crystal, symmetry, case, functional, remark, result, experiment
Mn2RhB2, Cmmm, +4.5% shear strain between [010] and [001], PBEsol, -, DOS near EF (about ±0.2 eV) 0.774 states/eV per atom; spin polarization near the Fermi level 22.14 %; maximum local spin moment 1.705 μB; energy relative to the unstrained structure 9.362 meV atom⁻¹; stress in shear 7.171 GPa, -
Cd3SnSeTe3, R3m, -, v2-sregTM, -, calculated Eg^dir 1.022 eV, -
PdAuIn2, P-3m1, -, PBEsol, -, bulk elastic modulus 100 GPa, -
cubic rhenium(VI) oxide, -, at 12 GPa, HSEsol, -, calculated bandgap energy 0.00 eV, "ReO3 (Pm-3m) at ambient pressure: band gap = 0 eV (a metal, no gap)"
TiVWCo, Imm2, -, r2SCAN, -, DOS near EF (about ±0.4 eV) 0.664 states/eV per atom; ω_max(Γ) of the simulation cell 326.4 cm⁻¹, -
LiZnN, F-43m, +1% uniaxial strain along [111], HSE06@PBE, -, calculated Eg^dir 1.882 eV, unstrained LiZnN (F-43m): band gap = 1.98 eV (photoacoustic spectroscopy)
Ti2TaPd3Ge3, Amm2, -, PET-OMAD-S (machine-learned potential), -, lowest zone-center optical phonon frequency (negative if imaginary) 87.19 cm⁻¹, -
HfSn2S4Se2, Cm, -1.2% biaxial strain in the (001) plane, rVV10, without LO-TO splitting, top zone-centre optical mode 313 cm⁻¹, -
Ba4Hf3O10, I4/mmm, -, OFR2, -, electron band mass 0.50 m0, -
Ta3Mn3Ir3Al2Tl, Imm2, "-2.25% biaxial strain in the (001) plane, other dimensions held", r2SCAN+rVV10+SOC, -, energy relative to the unstrained structure 27.48 meV atom⁻¹; average in-plane stress (σxx + σyy)/2 (tensile > 0) -14.22 GPa, -
LiSnAs, R-3m, "-3% biaxial strain in the (10-10) plane, other dimensions held", PBEsol, without LO-TO splitting, top zone-centre optical mode 369 cm⁻¹, -
HfCl3Br, Pmn21, -, optB88-vdW, -, lowest zone-center optical phonon frequency (negative if imaginary) 38.17 cm⁻¹, -